{"formula": "Ta3O8", "sg": "Pmma", "xc": "r2SCAN", "cell parameter a [Å]": 16.85, "lattice parameter b [Å]": 3.883, "cell parameter along the c axis [Å]": 9.034, "density [g/cm^3]": 7.537, "mean nearest-neighbor separation [Å]": 1.950, "minimum first-shell distance around O [Å]": 1.896, "experiment": "a = 16.702, b = 3.84, c = 8.929 Å (diffraction, on the paper's own axes)"}
{"formula": "urea (CH4N2O)", "case": "P = 3 GPa", "xc": "HISS", "calculated energy band gap [eV]": 7.68, "experiment": "CH4N2O (P-421m) at ambient pressure: optical gap = 6.18 eV (optical data)"}
{"formula": "MgCu2GeTe4", "sg": "Amm2, #38", "xc": "PBEsol+D3(BJ)", "remark": "doubtful: it includes the strain energy of another functional's geometry", "energy difference ΔE with respect to the I-42m ordered configuration [meV atom⁻¹]": 47.37}
{"formula": "Sr3Ag2Zn2As4", "sg": "P-3m1, #164", "xc": "r2SCAN", "density [g/cm^3]": 5.700, "mean nearest-neighbor separation [Å]": 2.739, "cell parameter a [Å]": 4.426, "cell parameter along the c axis [Å]": 15.61, "mean bond length between the Ag site and its 3 nearest neighbours [Å]": 2.556}
{"formula": "BeTiIrGa", "sg": "F-43m, #216", "xc": "HSE06", "calculated energy band gap [eV]": 1.17}
{"formula": "Sr3Ag2Zn2Sb4", "sg": "P-3m1, #164", "xc": "SOGGA", "single-crystal elastic constant C33 [GPa]": 56.71, "single-crystal elastic constant C44 [GPa]": 13.63, "polycrystalline Poisson's ratio ν (Hill average)": 0.315, "longitudinal sound velocity v_l (polycrystalline) [km s⁻¹]": 3.525, "shear sound speed (polycrystalline) [km s⁻¹]": 1.831, "Debye temperature (elastic) [K]": 203.7}
{"formula": "C20H12Br2N4O4", "sg": "Cc, #9", "xc": "HSE06+D3(BJ)", "calculated energy band gap [eV]": 2.29}
{"formula": "Ni2B", "sg": "I4/mcm, #140", "case": "ε = +1% along [001], all other strain components zero", "xc": "PBEsol", "electronic DOS in a window of about ±0.2 eV centered on the Fermi energy [states/eV per atom]": 0.607, "strain-induced change in total energy [meV atom⁻¹]": 1.029, "tension-positive uniaxial stress [GPa]": 3.874}
{"formula": "LaScAl2O6", "sg": "P4/mmm, #123", "case": "strained +2.25% in shear between [100] and [001]", "xc": "B3LYP", "calculated energy band gap [eV]": 3.73}
{"formula": "PbFCl-type NdSF", "xc": "HLE17", "net magnetic moment μ [μB per atom]": 1.00}
{"formula": "Te3Se4", "sg": "C2/m, #12", "case": "P = 1.5 GPa", "xc": "rev-vdW-DF2", "average volume per atom [Å³/atom]": 28.3}
{"formula": "Ta5Ga2C3", "sg": "R-3m, #166", "xc": "PET-OMat-S (machine-learned potential)", "K_0 [GPa]": 205}
{"formula": "RbAgSiBr6", "sg": "P312, #149", "xc": "HSE06", "average volume per atom [Å³/atom]": 35.6}
{"formula": "InAlSb2", "sg": "P-4m2, #115", "case": "P = 2 GPa", "xc": "LDA", "calculated direct band gap [eV]": 0.496}
{"formula": "Sn3Pb3Se5Te", "sg": "P4mm, #99", "xc": "r2SCAN", "formation energy per atom [eV atom⁻¹]": -0.49}
{"formula": "Rb3NbSeTe3", "sg": "R3m, #160", "xc": "LDA", "conduction-band effective mass [mₑ]": 0.91}
{"formula": "Ba2CdS3", "sg": "Pnma, #62", "xc": "PBEsol", "orientationally averaged effective hole mass (harmonic average) [mₑ]": 0.685}
{"formula": "PuIn3", "sg": "Pm-3m", "xc": "HSE12s", "remark": "not the ground state", "average volume per atom [Å³/atom]": 25.2}
{"formula": "MnRuRhGa", "sg": "R3m, #160", "case": "P = 3 GPa", "xc": "PBEsol", "cell parameter a [Å]": 4.185, "cell parameter along the c axis [Å]": 10.25, "density [g/cm^3]": 10.53, "mean nearest-neighbor separation [Å]": 2.554, "minimum first-shell distance around Ru [Å]": 2.546, "maximum first-shell bond length around ruthenium [Å]": 2.569}
{"formula": "C10H8BCl2N2", "sg": "P-1", "xc": "PBEsol+D3(BJ)", "remark": "doubtful: it includes the strain energy of another functional's geometry", "formation energy per atom [eV atom⁻¹]": -0.19}
{"formula": "C5H4Br2OS2", "sg": "C2/c, #15", "case": "P = 4 GPa", "xc": "r2SCAN+D3(BJ)", "orientationally averaged effective hole mass (harmonic average) [mₑ]": 0.744}
{"formula": "NbNi2Pt3Al2", "sg": "P3m1", "xc": "PBEsol", "formation energy per atom [eV atom⁻¹]": -0.59}
{"formula": "TiPd2O6", "sg": "P-31m", "xc": "mBEEF", "remark": "doubtful", "orientationally averaged effective hole mass (harmonic average) [mₑ]": 1.260}
{"formula": "Sn2HfS6", "case": "sheet", "xc": "r2SCAN", "calculated direct band gap [eV]": 1.864}
{"formula": "H4CuO2F2", "sg": "C2/m, #12", "xc": "rev-vdW-DF2", "highest spin magnetic moment among all atomic sites [μB]": 0.701, "median ħω of optical transitions [eV]": 10.86, "experiment": "ordered moment = 0.8 μB (for Cu, neutron diffraction)"}
{"formula": "Pb3Sn2HgS6", "sg": "C2/m, #12", "case": "using the Pb3Sn2HgSe6 cell parameters", "xc": "HSE06", "calculated energy band gap [eV]": 1.10}
{"formula": "MgPdO3", "sg": "P6_3/mmc, #194", "xc": "MACE-MPA-0 (machine-learned potential)", "lowest optical phonon frequency at Γ (imaginary shown as negative) [1/cm]": -92.51}
{"formula": "Ca3Sn2GeF18", "sg": "R32, #155", "xc": "PET-MAD-S 1.6 (machine-learned potential)", "lowest optical phonon frequency at Γ (imaginary shown as negative) [1/cm]": 48.50}
{"formula": "TiSi3VC5", "sg": "P3m1", "case": "on the lattice of TiSi3TaC5", "xc": "PBEsol", "electronic DOS in a window of about ±0.2 eV centered on the Fermi energy [states/eV per atom]": 0.338, "near-E_F spin polarization [%]": -5.89, "highest spin magnetic moment among all atomic sites [μB]": 0.165}
{"formula": "Si5GeC4", "sg": "Imm2, #44", "case": "+1% [100] uniaxial strain", "xc": "r2SCAN", "electronic DOS in a window of about ±0.2 eV centered on the Fermi energy [states/eV per atom]": 0.069, "strain-induced change in total energy [meV atom⁻¹]": 1.053, "tension-positive uniaxial stress [GPa]": 3.084}
{"formula": "C18H4Cl4As4S4", "sg": "P-1, #2", "case": "ε = +3% along [001], all other strain components zero", "xc": "r2SCAN+D4", "strain-induced change in total energy [meV atom⁻¹]": 2.355, "tension-positive uniaxial stress [GPa]": 1.478}
{"formula": "CsIH6", "sg": "R-3m, #166", "xc": "rSCAN", "average volume per atom [Å³/atom]": 19.5}